Computed values

BiNdO3 (R3c); DFT (r2SCAN); a-axis lattice thermal conductivity at 300 K (r2SCAN, phonon BTE): 3.34 W m⁻¹ K⁻¹; component of the lattice thermal conductivity tensor along b at 300 K (DFT-r2SCAN, BTE): 3.34 W m⁻¹ K⁻¹; lattice thermal conductivity along the c axis at 300 K (BTE, r2SCAN): 2.68 W m⁻¹ K⁻¹; phonon mean free path at 50% cumulative lattice thermal conductivity at 300 K (BTE, r2SCAN): 23.2 nm; isotropic average of the lattice thermal conductivity tensor at 300 K without isotopic disorder (phonon Boltzmann equation, r2SCAN meta-GGA): 3.13 W m⁻¹ K⁻¹; r2SCAN BTE 4ph share of heat-carrying phonon scattering at T = 300 K: 9.0 %
La2Fe2S5 (Cmc21), (010) surface; DFT (r2SCAN); surface energy: 0.50 J/m^2
scheelite-type YVO4 (I41/a); DFT (r2SCAN); enthalpy of formation: -3.27 eV per atom
FeGa2Mn (P4/mmm); DFT (r2SCAN); mean atomic volume: 13.4 Å³ per atom
S3Sr (Aea2), (010) facet; r2SCAN+rVV10; E_vac − E_VBM: 5.03 eV
rock salt BaO; r2SCANh (remark: without LO-TO splitting); highest Γ-point phonon frequency: 110 cm-1; vs experiment: highest zone-centre phonon = 146 cm⁻¹ (infrared TO mode)
Bi2CaSe4 (Pnma); DFT (r2SCAN); mean atomic volume: 28.6 Å³ per atom
Ca3O5Si (P63mc); evGW0 from r2SCAN; minimum direct band gap (evGW0): 5.57 eV
Ba2BiTaO6 (C2/m); DFT (r2SCAN); ε_∞: 5.14; frequency of the lowest Γ-point optical mode: 56 cm-1; highest optical phonon frequency for q → 0 including the nonanalytic term: 774 cm-1
Fe4Ge7Hf4 (I4/mmm); DFT (r2SCAN); density: 10.43 g/cm³; decomposition energy (negative if stable): 10 meV per atom; E_coh per atom: 5.19 eV per atom; D(E_F): 0.43 per eV per atom
Hg2Zn2TeSe3 (C2); r2SCAN+rVV10; largest principal value of the r2SCAN BTE lattice thermal conductivity tensor at 300 K: 0.86 W m⁻¹ K⁻¹
Nd3CuGa3 (C2/m); DFT (r2SCAN) (remark: 4f moments left out); magnetic moment per atom: 0.00 Bohr magnetons per atom
Cd2AsI (I-42d), temperature: 300; r2SCAN+rVV10; lattice thermal conductivity along the c axis at 300 K (BTE, r2SCAN): 0.70 W m⁻¹ K⁻¹
In4GeSe4 (Pa-3), (111) surface; DFT (r2SCAN); work function Φ: 5.46 eV
Hg8Bi (I4/mmm); r2SCAN+rVV10, from the optical spectrum; ω_p,intra: 4.93 eV
AcBi (Fm-3m); DFT (r2SCAN); enthalpy of formation: -1.30 eV per atom